Simulation summary

Crystal; Symmetry; System; Functional; Remark; Result; experimental value
(H₃O)₄(N₂O₅)(NO₃)₄; C2; -; r2SCAN+rVV10; -; "G-modulus 6 GPa; Young modulus 15 GPa"; -
HfMoSi₂N₅; R3m; -; r2SCAN meta-GGA; -; "D_calc 6.88 g/cm^3; energy relative to competing phases 219 meV atom⁻¹; cohesive energy 6.10 eV atom⁻¹; total DOS at the Fermi energy 0.21 per eV per atom"; -
AgSbO₃ (1 0 0); F-43m; -; r2SCAN meta-GGA; may be polar; surface energy 1.40 J/m^2; -
Li₂MgB₄C₄ (1 0 0); P2₁/m; -; band alignment in G0W0 (on r2SCAN's bands); -; "IP (G0W0) 2.69 eV; E_vac − E_CBM (G0W0, most stable face) 1.23 eV"; -
EuGe₂₆Si₂₆Se; R3m; -; r2SCAN meta-GGA; -; "D_calc 4.03 g/cm^3; energy relative to competing phases 142 meV atom⁻¹; cohesive energy 4.15 eV atom⁻¹; total DOS at the Fermi energy 0.04 per eV per atom"; -
BaNi₂P₄; Cccm; -; GGA-PBEsol; -; bulk modulus 109 GPa; -
Ti2Ru4AlSi; P4/mmm; (210) surface; r2SCAN meta-GGA; -; surface energy 2.85 J/m^2; -
HgZn₂BeO₄; Pmn2₁; -; HSE06 hybrid DFT; -; "calculated lowest direct bandgap 2.04 eV; D_calc 7.36 g/cm^3; energy relative to competing phases 84 meV atom⁻¹"; -
Bi3SbTe6; R-3m; -; r2SCAN+rVV10; -; "D_calc 7.29 g/cm^3; energy relative to competing phases -2 meV atom⁻¹; cohesive energy 2.78 eV atom⁻¹"; -
Ag₂MgSiTe₄; I-4; hydrogen interstitial; r2SCAN+rVV10, against HSE06's band edges; -; "E_C − E_D 1.04 eV; acceptor ionization energy 0.73 eV; deepest defect level measured from the nearest band edge 0.73 eV; formation energy of interstitial H⁺ with the Fermi level at the valence band maximum 0.99 eV"; -
CsSc₃Th₂Se₆; P-3m1; -; r2SCAN meta-GGA; -; magnetization M 0.00 Bohr magnetons per atom; -
CaCuGa; Pnma; -; r2SCAN meta-GGA; -; magnetization M 0.00 Bohr magnetons per atom; -
β-GaSe (0001); -; -; r2SCAN+rVV10; -; ionization potential 5.73 eV; GaSe (P-6m2): ionisation energy 5.4 eV (ultraviolet photoemission in ultrahigh vacuum)
Ge₃Ir₂S₃ (10-11); R-3; -; r2SCAN meta-GGA; may be polar; surface energy 1.19 J/m^2; -
alpha-LiAlO₂; R-3m; neutral missing oxygen atom, μ_O at the O-rich limit; HSE06 hybrid DFT; -; defect formation enthalpy ΔH_f 7.04 eV; -
K₄Nb₆O₁₃; I4/mmm; -; r2SCAN meta-GGA; -; average volume per atom 13.9 Å³/atom; -
AlGe2AsO8; Cmmm; -; r2SCAN+rVV10; -; ΔE_f -2.07 eV atom⁻¹; -
CoPt₂; P-3m1; -; r2SCAN meta-GGA; the magnetic order is undecided; magnetization M 0.88 Bohr magnetons per atom; -
CdZn2Be2S5; P21; P on S's site; the study of a defect (r2SCAN+rVV10, against HSE06's band edges, with one trapped carrier's self-interaction removed); -; defect formation energy at mid-gap under the most favorable growth conditions 0.73 eV; -
CsNa₂Ba₂H₅Cl₂; I4/mmm; -; HSE06 hybrid DFT; -; calculated lowest direct bandgap 4.43 eV; -
Li₂VF₆; P2/m; -; r2SCAN+rVV10; -; "magnetization 0.00 T; energetic preference for ferromagnetism over the lowest-lying alternative ordering -11.7 meV per magnetic atom"; -
CsSc₂ZrAsTe₃ (0001); R3m; -; r2SCAN meta-GGA; -; surface energy 0.35 J/m^2; -
LuAlTe₃; Pnma; -; HSE06+D3; -; ΔE_f -1.02 eV atom⁻¹; -
BaSr3Te2Se2; R-3m; -; r2SCAN meta-GGA; -; average volume per atom 35.7 Å³/atom; -